Hf2FeCu (110) surface in Fm-3m, 4.5 Å slab | HSE06 | calculated band gap: 0.00 eV
Au8AgIn2 in Immm | r²SCAN | density of states within about 0.4 eV of the Fermi level: 0.307 states/eV per atom
Sr3Mg2In9 in C2/m, Ag replacing In (8-fold site), substitution level 1/18 | SG4 | substitution energy: -0.11 eV
ordered W0.75Mo0.25C (100) surface in Imm2, 5.8 Å slab | WC (remark: doubtful: it includes the strain energy of another functional's geometry) | surface energy: 4.13 J/m2
Na4CdAs2 in R-3m, neutral vacancy on the Na sublattice (9-fold site), 28-atom cell, μi = μi(pure element) | WC (remark: doubtful: it includes the strain energy of another functional's geometry) | formation energy: 1.75 eV
NaFeP (101) surface in P4/nmm, 16.4 Å slab | GGA-PBEsol | mean distance to the nearest neighbour: 2.407 Å | distance between the film's outermost nuclei: 15.66 Å | shortest distance between two atoms: 2.125 Å
SrVZnF6 in P312 | r²SCAN+rVV10 (remark: doubtful: it includes the strain energy of another functional's geometry) | formation energy: -3.28 eV/atom
Fe3Pt6MnNi2 in C2/m | rev-vdW-DF2 (remark: not the ground state) | calculated band gap: 0.00 eV
Mo2Rh2Pt5 (001) surface in C2/m, 15.6 Å slab | r²SCAN | surface energy: 2.97 J/m2
cubic hafnium vanadate in Pa-3, Sc replacing Hf, substitution level 1/4 | r²SCAN | net spin moment of the cell: 1 μB | largest spin moment on one atom: 0.078 μB
Y2Al in Pnma, (010) surface, 7.6 Å film | PET-OMat-S (machine-learned potential) | surface energy: 1.00 J/m2
Mg3Nb6O11 in P-3m1, As replacing O (next to 1 Mg and 3 Nb), substitution level 1/22 | SevenNet-0 (machine-learned potential) | substitution energy: 5.57 eV
VPd2Zn (110) surface in P4/mmm, 5.8 Å slab | r²SCAN | calculated band gap: 0.00 eV
wolfram in Pm-3n | vdW-DF3-opt2 | density of states within about 0.4 eV of the Fermi level: 0.449 states/eV per atom
Hf4MoGe3 in I4/mcm, (101) surface, 4.7 Å film | r²SCAN | density of states within about 0.2 eV of the Fermi level: 0.697 states/eV per atom
ordered Sc0.5Ga0.5N (10-10) surface in R-3m, 4.5 Å slab | GAM | work function: 3.12 eV
Co2PtNiCu4 in P3m1, (11-20) surface, 3.8 Å film | optB88-vdW | work function: 4.57 eV
ordered In0.6Al0.4As0.2Sb0.8 in I-4m2 | HSE06 | volume: 31.2 Å³/atom
Ir2Pt in Cmcm, (001) surface, 9.6 Å film | HSE06 | calculated band gap: 0.00 eV
ordered W0.75Mo0.25Se1.25Te0.75 in P1 | r²SCAN+rVV10 | lattice constant a: 3.387 Å | lattice constant b: 5.852 Å | lattice constant c: 14.12 Å
SrO in P63/mmc | GGA-PBEsol | volume: 19.8 Å³/atom; vs expt.: SrO (Fm-3m): volume 17.19 Å³/atom (298 K, diffraction)
Ti4As3 in I-43d, Mn replacing Ti, substitution level 1/16 | HSE06 | density of states within about 0.4 eV of the Fermi level: 0.324 states/eV per atom | spin polarisation near the Fermi level: -3.48 % | net spin moment of the cell: 5.061 μB | largest spin moment on one atom: 4.154 μB
Ti4In (010) surface in Immm, 5.8 Å slab | r²SCAN+SOC | work function: 3.76 eV
Nb2Te3 in P21/m, (010) surface, 8.9 Å film | PET-OMat-S (machine-learned potential) | surface energy: 0.66 J/m2